When Sn2Se3 (space group C2/m) is calculated with r²SCAN+D3(BJ), the cell volume per atom is 26.0 A^3/atom.
We ran PET-OMat-S (machine-learned potential) on EuFCl (space group P4/nmm) and found that its cell volume per atom is 19.9 A^3/atom.
We ran r²SCAN+SOC on ZrTa₂Ru (space group P4mm) and found that its cell volume per atom is 17.8 A^3/atom.
We ran PBEsol on TaWSiC3 (space group P3m1) and found that its cell volume per atom is 12.2 A^3/atom.
When V₂CrFe (space group Fm3̄m) is calculated with PBEsol, the cell volume per atom is 11.5 A^3/atom.
When HfZr₂ (space group P6̄m2) is calculated with r2SCAN, the cell volume per atom is 22.9 A^3/atom.
We ran PBEsol on Zn₆S₃TeSe₂ (space group C2) and found that its cell volume per atom is 21.6 A^3/atom.
When Hf₃ZrO (space group Pm3̄m) is calculated with vdW-DF3-opt1, the cell volume per atom is 17.8 A^3/atom.
We ran PBEsol on TiIr₃ (space group R3̄m) and found that its cell volume per atom is 14.1 A^3/atom. Experiment gives TiIr3 (Pm-3m) a volume of 14.36 Å³/atom (diffraction).
We ran LDA on Li₂MgCdBi₂ (space group P4̄m2) and found that its cell volume per atom is 25.2 A^3/atom.
When Cd₃Mn₂SeTe₄ (space group I4̄m2) is calculated with CAM-B3LYP (remark: not the ground state), the cell volume per atom is 33.0 A^3/atom.
We ran PET-OMat-S (machine-learned potential) on Y2Al2Se (space group R-3m) and found that its cell volume per atom is 23.4 A^3/atom.
When MgTe (space group F4̄3m) (-1% uniaxial deformation along [110]) is calculated with AM05, the cell volume per atom is 34.4 A^3/atom. In experiments on unstrained MgTe (P63mc), the volume is 32.42 Å³/atom (diffraction).
When ScCu₂Ga₃ (space group P6/mmm) is calculated with PET-OMat-S (machine-learned potential), the cell volume per atom is 15.9 A^3/atom.
When PbSi₉ (space group Imm2) is calculated with PET-OMAD-S (machine-learned potential), the cell volume per atom is 21.5 A^3/atom.
We ran PET-MAD-S 1.6 (machine-learned potential) on V₂In (space group I4/mmm) and found that its cell volume per atom is 15.8 A^3/atom.
When Y₂ZrP₃ (space group I4/mmm) (-0.5% (001) biaxial strain) is calculated with N12, the cell volume per atom is 19.6 A^3/atom.
We ran SevenNet-0 (machine-learned potential) on Pd₃PtSi₈ (space group Pm3̄m) and found that its cell volume per atom is 16.5 A^3/atom.
When KNa₂BiBr₆ (space group R3) is calculated with MACE-MPA-0 (machine-learned potential), the cell volume per atom is 35.5 A^3/atom.
When Au₂CrInO₄ (space group C2/m) is calculated with PET-OMat-S (machine-learned potential) (remark: not the ground state), the cell volume per atom is 14.0 A^3/atom.
When IrRhPt10 (space group C2/m) (+4.5% biaxial strain in the (001) plane) is calculated with PBEsol, the cell volume per atom is 15.2 A^3/atom.
We ran rev-vdW-DF2 on Cs2PtCl2Br2 (space group Pmm2) (-3% biaxial strain in the (001) plane) and found that its cell volume per atom is 37.6 A^3/atom.
When α-CuInSe₂ (+0.8% (110) biaxial strain) is calculated with PBEsol, the cell volume per atom is 24.3 A^3/atom. Experiment gives unstrained CuInSe2 (I-42d) a volume of 24.29 Å³/atom (diffraction).
When Pb3Hg2SSe4 (space group R3m) is calculated with r²SCAN+SOC, the cell volume per atom is 34.1 A^3/atom.